Calculated properties

| crystal | symmetry | system | method | remark | result | measured |
|---|---|---|---|---|---|---|
| InScN2 | C2/m | under biaxial strain of +1.6% in the (001) plane | PET-OMAD-S (machine-learned potential) | - | V/N 12.2 A^3/atom | - |
| germanium-III | - | - | r²SCAN | doubtful: it includes the strain energy of another functional's geometry | energy relative to the lonsdaleite phase 149.5 meV per atom | - |
| Zr3Sr2BaO9 | P4/mmm | - | MACE-MPA-0 (machine-learned potential) | - | V/N 15.0 A^3/atom | - |
| Ag6AsPS6 | R3 | -1.2% [0001] uniaxial strain | r²SCAN | - | unit-cell parameter a 10.64 Å; length of lattice vector c 9.137 Å; crystallographic density Dx 5.254 g/cm3; average nearest-neighbor distance ⟨dNN⟩ 2.308 Å; d_min(As–first shell) 2.284 Å; longest As–X distance (X = first-shell neighbor) 2.284 Å | - |
| wolframite-type ScTaO4 | P2/c | - | r²SCAN | - | V/N 11.7 A^3/atom | - |
| Ga4AlAs5 | I-4 | -2.4% biaxial strain in the (001) plane | GGA-PBEsol | - | strain along the (001) plane normal 2.254 % | - |
| WTa3C4 | C2/m | C2/m ordering, 46% unlike pairs | GGA-PBE | - | V/N 10.9 A^3/atom | - |
| W2MoS4Se2 | - | sheet, +3% biaxial strain in its plane | HSE03 | doubtful | E_vac − E_VBM 6.04 eV | - |
| VN (vanadium(III) nitride) | P6_3/mmc | under biaxial strain of -0.5% in the (0001) plane | GGA-PBE | - | V/N 8.5 A^3/atom | unstrained VN (Fm-3m): volume 8.79 Å³/atom (diffraction) |
| Hg3MgGe2Se8 | C2 | under biaxial strain of +1.6% in the (001) plane | PBEsol+D3(BJ) | - | calculated Eg (direct) 0.358 eV | - |
| NaNbS2 | P63/mmc | -2.25% biaxial strain in the (0001) plane | GGA-PBE | - | unit-cell parameter a 3.346 Å; length of lattice vector c 14.36 Å; crystallographic density Dx 4.294 g/cm3; average nearest-neighbor distance ⟨dNN⟩ 2.567 Å; d_min(Na–first shell) 2.793 Å; longest Na–X distance (X = first-shell neighbor) 2.793 Å | unstrained NaNbS2 (P63/mmc): a = 3.366, c = 14.52 Å (diffraction) |
| wurtzite indium monophosphide | P6_3mc | - | HSE06@PBE | - | calculated Eg 1.44 eV | InP (P63mc): band gap 1.42 eV (nanostructure, 300 K, photoluminescence) |
| Ga2SnO4 | Ama2 | - | GGA-PBEsol | - | V/N 14.8 A^3/atom | - |
| Ag (metallic silver) | R-3m | - | DFT-LDA | - | mean density of states in a window of roughly ±0.2 eV centred on EF 0.284 states/eV per atom; mean magnitude of the group velocity on the Fermi surface 12.98 10⁵ m/s | - |
| LuAlO3 (lutetium orthoaluminate) | R32 | at the lattice parameters of ScAlO3 | MACE-MPA-0 (machine-learned potential) | without LO-TO splitting | top zone-centre optical mode 742 1/cm | - |
| GaInS2 | P6_3mc | under biaxial strain of +3% in the (0001) plane | PET-MAD-S 1.6+D3(BJ) (machine-learned potential) | - | total energy per atom referenced to zero strain 14.21 meV per atom; average of the two in-plane principal stresses (tension taken as positive) 3.006 GPa | - |